With r²SCAN, we obtain for CoFe5GeMn (P2/m) a mean atomic volume of 11.9 Å³ per atom.
Calculations on titanium(II) telluride (P-6m2) with OFR2 yield a theoretical E_g of 0.00 eV.
Calculations on CrAs2Se6 (R3) with HSE yield a density of states within about 0.2 eV of the Fermi energy of 0.201 states/eV per atom, a spin polarization near E_F of 98.48 % and a maximum site-projected spin moment of 3.077 Bohr magnetons.
Calculations on La2Zn17 (R-3m) with MACE-MPA-0 (machine-learned potential) yield a mean atomic volume of 16.8 Å³ per atom. Experiment gives it a volume of 16.89 Å³/atom (diffraction).
With r²SCAN, we obtain for AsCd2Cl (R3m) a minimum optical phonon frequency ω_min at the Γ point (imaginary modes negative) of 28.71 1/cm.
With HSE, we obtain for hafnium disulphide (P42/nmc) a mean atomic volume of 20.3 Å³ per atom.
Calculations on Ba2NbO6Tl (R-3) with PET-OMAD-S (machine-learned potential) yield a mean atomic volume of 14.8 Å³ per atom.
With WC, we obtain for NbNi2 (Fd-3m) (+0.8% equibiaxial strain in (001)) a density of states within about 0.2 eV of the Fermi energy of 1.700 states/eV per atom.